Calculated properties

We ran PET-OMat-S (machine-learned potential) on a sheet of SnSb$_2$Te$_4$ (remark: without LO-TO splitting) and found that its highest phonon wavenumber at q = 0 (without LO–TO splitting) is 160 cm^-1.
When WC-type WN (+1.6% uniaxial strain along [1-100]) is calculated with DFT (LDA), the minimum optical phonon frequency ω$_{min}$ at the Γ point (imaginary modes negative) is 489.4 cm^-1.
When Pb3HfNb2O9 (Cmmm) (+2% biaxial strain in the (100) plane) is calculated with DFT (LDA), the density of electronic states g(E) within roughly 0.4 eV on either side of the Fermi level is 0.310 states/eV per atom, the E$_{strain}$ is 7.256 meV atom⁻¹ and the average in-plane normal stress (+ tensile, − compressive) is 4.564 GPa.
When Al$_2$Ga$_4$P$_5$As (Cm) (-2% biaxial strain in the (001) plane) is calculated with RPBE, the direction-averaged hole mass m$_h$ (harmonic mean) is 0.301 m_0, the E$_{strain}$ is 8.215 meV atom⁻¹ and the average in-plane normal stress (+ tensile, − compressive) is -3.004 GPa.
When B1 LiCl is calculated with DFT-PBEsol, the average ε$_∞$ is 3.073, the zero-frequency electronic refractive index (directional average) is 1.753 and the birefringence Δn (n$_e$ − n$_o$) is 0.000. In the lab, it shows an electronic permittivity of 2.75 (optical) and a refractive index of 1.66 (rocksalt, single crystal).
When SnPb$_2$SeTe$_2$ (Cm) (-1.5% biaxial strain in the (100) plane) is calculated with DFT-r2SCAN, the a-axis lattice constant is 23.67 Å, the b lattice parameter is 4.427 Å, the cell length c is 7.769 Å, the mass per unit volume is 7.468 g/cc, the ⟨d$_{NN}$⟩ is 3.046 Å and the shortest center-to-vertex distance in the Se coordination polyhedron is 2.926 Å.
When AlPtCoTi (P4mm) is calculated with DFT-PBEsol, the bulk elastic modulus is 197 GPa.
We ran optB88-vdW on ordered ZrS$_{1.5}$Se$_{0.5}$ (Imm2) (remark: doubtful: it includes the strain energy of another functional's geometry) and found that its formation energy per atom is -1.7 eV/atom.
We ran DFT-PBEsol on Ni$_2$CoFe (R3m) (at 6 GPa) and found that its a-axis lattice constant is 3.903 Å, its cell length c is 19.07 Å, its mass per unit volume is 9.193 g/cc, its ⟨d$_{NN}$⟩ is 2.343 Å, its shortest center-to-vertex distance in the Co coordination polyhedron is 2.287 Å and its longest Co bond length in the first coordination shell is 2.777 Å.
When KBiHf2O6 (P4/mmm) is calculated with MACE-MPA-0 (machine-learned potential) (remark: without LO-TO splitting), the highest phonon wavenumber at q = 0 (without LO–TO splitting) is 772 cm^-1.
We ran DFT-PBEsol on NbPF (Cmmm) (-1.2% uniaxial strain along [010]) and found that its density of electronic states g(E) within roughly 0.2 eV on either side of the Fermi level is 0.461 states/eV per atom and its uniaxial stress (tension positive) is -4.122 GPa.
When LuMn2AlAs (I4mm) is calculated with DFT-PBEsol, the formation energy per atom is -0.4 eV/atom.
When rhombohedral Cr$_2$Se$_3$ (R$\bar{3}$) (+2.4% biaxial strain in the (0001) plane) is calculated with DFT-PBE, the volume per atom is 21 A^3/atom. Experimentally, unstrained Cr2Se3 (R-3) has a volume of 19.49 Å³/atom (diffraction).
We ran DFT-PBEsol on NiSb3 (Im-3) (on the lattice of RhSb3) and found that its density of electronic states g(E) within roughly 0.4 eV on either side of the Fermi level is 0.537 states/eV per atom.
We ran DFT-r2SCAN on TiMg$_2$GeO$_6$ (R3) (at 10 GPa) and found that its volume strain ε$_V$ is -4.776 %.
We ran DFT-PBEsol on AlGaNAs (P3m1) (-1% biaxial strain in the (0001) plane) and found that its minimum optical phonon frequency ω$_{min}$ at the Γ point (imaginary modes negative) is 83.45 cm^-1.
We ran GLLB-SC on tetragonal zircon VBiO$_4$ and found that its CBM effective mass is 1.54 m_0.
When SnPtLa$_2$O$_6$ (R$\bar{3}$) is calculated with DFT-PBE (remark: doubtful: it includes the strain energy of another functional's geometry), the formation energy per atom is -2.0 eV/atom.
We ran DFT-PBEsol on monoclinic Nb6C5 (C2/m) (-2.4% biaxial strain in the (001) plane) and found that its density of electronic states g(E) within roughly 0.4 eV on either side of the Fermi level is 0.328 states/eV per atom, its E$_{strain}$ is 23.78 meV atom⁻¹ and its average in-plane normal stress (+ tensile, − compressive) is -13.31 GPa.
We ran PBE+U on Ag$_3$V$_4$YO$_{12}$ (C2/m) and found that its formation energy per atom is -2.1 eV/atom.
When PbGe3Se4 (Cm) is calculated with HSE06@PBE, the computed bandgap is 0.5 eV.
When rutile-type NiF$_2$ (+0.8% biaxial strain in the (001) plane) is calculated with DFT-PBEsol, the computed bandgap is 1.1 eV. Experimentally, unstrained NiF2 (P42/mnm) has a band gap of 9.0 eV.
We ran GW (G₀W₀@PBE) on GaAlN2 (P3m1) and found that its computed minimum direct energy gap is 4.107 eV.
We ran PBE+D3(BJ) on wurtzite CuCl (P63mc) and found that its volume per atom is 19 A^3/atom. Measurements on it find a volume of 21.25 Å³/atom (diffraction).
We ran DFT (LDA) on Sn$_2$Pd$_3$Co$_3$ (R3m) and found that its density of electronic states g(E) within roughly 0.2 eV on either side of the Fermi level is 1.062 states/eV per atom, its degree of spin polarisation around E$_F$ is -56.32 % and its largest atomic spin magnetic moment is 1.582 μ_B.
We ran DFT-PBE on Zn$_3$CuO$_4$ (P3m1) and found that its mass per unit volume is 5.481 g/cc, its ⟨d$_{NN}$⟩ is 1.987 Å, its a-axis lattice constant is 3.269 Å, its cell length c is 10.59 Å and its ⟨d$_{NN}$⟩ (Cu site, 4-fold coordination) is 1.992 Å.
When Pb$_2$SbVO$_6$ (Pmm2) is calculated with DFT-PBEsol, the density of electronic states g(E) within roughly 0.2 eV on either side of the Fermi level is 0.306 states/eV per atom, the degree of spin polarisation around E$_F$ is 81.01 % and the largest atomic spin magnetic moment is 1.129 μ_B.
We ran MACE-MPA-0 (machine-learned potential) on CuAl (R$\bar{3}$m) (-3% biaxial strain in the (0001) plane) and found that its E$_{strain}$ is 16.68 meV atom⁻¹ and its average in-plane normal stress (+ tensile, − compressive) is -7.030 GPa.
We ran HSE06@PBE on ordered Mg$_{0.25}$Cd$_{0.25}$Zn$_{0.5}$O (Pm) (+3% biaxial strain in the (100) plane, other dimensions held) and found that its computed bandgap is 2.2 eV.
We ran rev-vdW-DF2 on ordered W$_{0.5}$Mo$_{0.5}$STe (Cm) (+1.5% biaxial strain in the (100) plane) and found that its direction-averaged hole mass m$_h$ (harmonic mean) is 1.175 m_0, its E$_{strain}$ is 5.110 meV atom⁻¹ and its average in-plane normal stress (+ tensile, − compressive) is 2.552 GPa.
We ran DFT (LDA) on AlB$_4$N$_5$ (Cm) and found that its CBM effective mass is 0.86 m_0.
When Ga$_5$InAs$_6$ (P31m) is calculated with GFN1-xTB (tight binding), the volume per atom is 24 A^3/atom.